Calculations on Pt2B (P63/mmc) with RPBE yield a volume of 13 Å³/atom.
Experimentally, CePt (Cmcm) has a volume of 23.78 Å³/atom (diffraction). With vdW-DF3-opt2, we obtain for CePt (Cmcm) a volume of 23 Å³/atom.